## orthorhombic TiSiO4 [#65], (100) surface, 9.4 Å thick film
HSEsol results
calculated minimum direct energy gap: 2.170 eV

## orthorhombic SrH4O3 [#26]
revPBE+D3(BJ) results
calculated minimum direct energy gap: 4.649 eV

## rhombohedral Sb2SeTe2 [#160]
GLLB-SC results
calculated minimum direct energy gap: 0.339 eV
experiment: Sb2SeTe2 (alloy, R-3m): band gap 0.24 eV (300 K, infrared transmission)

## AgI-IV, two-dimensional crystal, 1-layer slab
LDA results
calculated minimum direct energy gap: 1.867 eV
experiment: bulk AgI (wurtzite, P63mc): band gap 2.8 eV (300 K)

## orthorhombic InGaS2 [#31], (100) surface, 5.7 Å thick film
WC results
calculated minimum direct energy gap: 0.859 eV

## orthorhombic SrTaNO2 [#26], (010) surface, 5.7 Å thick film
r2SCAN results
calculated minimum direct energy gap: 3.466 eV
experiment: bulk SrTaNO2 (perovskite, I4/mcm): optical gap 2.1 eV (powder, 298 K, diffuse reflectance onset)

## monoclinic GeSiO4 [#4], (001) surface, 14.3 Å thick film
HSE06@PBE results
calculated minimum direct energy gap: 4.500 eV

## hexagonal GaSe [#187], two-dimensional crystal, N = 4 layers
HSE06@PBE results
calculated minimum direct energy gap: 1.788 eV
experiment: bulk GaSe (ε, P-6m2): smallest direct gap 2.03 eV (single crystal, optical absorption)

## wurtzite CdS [P63mc]
r2SCAN+rVV10 results
calculated minimum direct energy gap: 1.607 eV
experiment: band gap 2.42 eV

## orthorhombic CsO [#71], (010) surface, 6.4 Å thick film
HSE06@PBE results
calculated minimum direct energy gap: 2.571 eV

## rock-salt BaO [Fm-3m], (001) surface, 8.2 Å film
SCAN results
calculated minimum direct energy gap: 2.547 eV
experiment: bulk BaO (NaCl type, Fm-3m): smallest direct gap 3.98 eV (single crystal, 2 K, direct gap at X point)

## trigonal InGa2PAs2 [#156], (11-20) surface, 6.1 Å thick film
PBE+D3(BJ) results
calculated minimum direct energy gap: 0.681 eV

## monoclinic Bi2Sb4Se6Te3 [#12], two-dimensional crystal, 1-layer slab
PBE0@PBE results
calculated minimum direct energy gap: 1.948 eV

## rhombohedral BiAsSe2Te [#160], two-dimensional crystal, 1-layer slab
HSE06@PBE results
calculated minimum direct energy gap: 1.797 eV

## fluorite CdF2 [#225], (111) surface, 15.6 Å thick film
WC results
calculated minimum direct energy gap: 3.331 eV
experiment: bulk CdF2 (Fm-3m): smallest direct gap 8.4 eV

## La2O2Te [I4/mmm], (101) surface, 11.8 Å film
HSE06 results
calculated minimum direct energy gap: 2.064 eV

## tetragonal ZrO2, (101) surface, 11.8 Å thick film
HSE06@PBE results
calculated minimum direct energy gap: 5.836 eV
experiment: ZrO2 (tetragonal, P42/nmc): smallest direct gap 5.87 eV (film, nanostructure, 5 nm layers in Al2O3 nanolaminate, Al2O3 absorption subtracted, optical transmission and reflection)

## alpha-quartz GeO2 [#152], (0001) surface, 11.2 Å thick film
HSE06@PBE results
calculated minimum direct energy gap: 5.051 eV
experiment: bulk GeO2 (hexagonal, quartz type, P3121): band gap 6.6 eV

## orthorhombic ZnCl2, (100) surface, 12.8 Å thick film
TPSS results
calculated minimum direct energy gap: 3.560 eV

## orthorhombic SnGeO4 [#65], (100) surface, 9.8 Å thick film
PBE0@PBE results
calculated minimum direct energy gap: 2.665 eV

## GaAlN2 [R3m], (11-20) surface, 4.7 Å film
LDA results
calculated minimum direct energy gap: 1.365 eV

## monoclinic HfZrS4 [#12]
PBE0@PBE results
calculated minimum direct energy gap: 2.328 eV

## tetragonal Ga2PAs [#115], (100) surface, 17.7 Å thick film
HSE06@PBE results
calculated minimum direct energy gap: 1.964 eV
experiment: GaP0.5As0.5 (alloy, F-43m): smallest direct gap 2.04 eV (polycrystal, 1e+17 carriers per cm³, 300 K, electroreflectance)

## CaGaGeH [P3m1], (11-20) surface, 8.3 Å film
LAK results
calculated minimum direct energy gap: 0.961 eV